Computed values

Mg2Cd4ZnSe7 in R3m, +3% strain applied along the [0001] axis / PBEsol / average volume per atom: 27.1 Å³/atom
BiIn3O6 in R3, +1% (0001) biaxial strain / LDA / average volume per atom: 13.5 Å³/atom
vacancy-ordered double perovskite Rb2TeCl6 in Fm-3m, -2.4% biaxial strain in the (001) plane / LDA / average volume per atom: 25.8 Å³/atom; vs measured: unstrained Rb2TeCl6 (Fm-3m): volume 29.66 Å³/atom (diffraction)
Zn2Ge2AsP3 in C2, 1.5 GPa / MACE-MPA-0 (machine-learned potential) / average volume per atom: 20.8 Å³/atom
Cs2AgSbI6 in P4/mmm, 6 GPa / PBE / average volume per atom: 36.7 Å³/atom
SrZnAl2As in P3m1 / r²SCAN / average volume per atom: 23.1 Å³/atom
Ta2Mo in Fmmm / PET-OMAD-S (machine-learned potential) / average volume per atom: 16.8 Å³/atom
half-Heusler ErNiSb in F-43m, -2.25% biaxial strain in the (001) plane / PBEsol / average volume per atom: 19.7 Å³/atom; vs measured: unstrained ErNiSb (F-43m): volume 20.55 Å³/atom (diffraction)
SnGe2Si3N8 in C2, -1% (001) biaxial strain / SevenNet-l3i5 (machine-learned potential) / average volume per atom: 11.2 Å³/atom
GaAlO3 in Cm, -3% (001) biaxial strain / PET-OMAD-S (machine-learned potential) / average volume per atom: 9.6 Å³/atom
Ba2SbNbTe6 in P-3m1, 3 GPa / r²SCAN / average volume per atom: 32.9 Å³/atom
WNbAlC in P-3m1 / PET-OMat-S (machine-learned potential) / average volume per atom: 14.2 Å³/atom
NbP in I4_1md / PBEsol / average volume per atom: 15.5 Å³/atom
RuRhCo2 in Cmmm / PET-OMat-S (machine-learned potential) / average volume per atom: 12.3 Å³/atom
HfTa2W4N7 in C2/m / r²SCAN / average volume per atom: 10.8 Å³/atom
Ta5V2C6Si in R3m / PET-OMat-S (machine-learned potential) / average volume per atom: 11.5 Å³/atom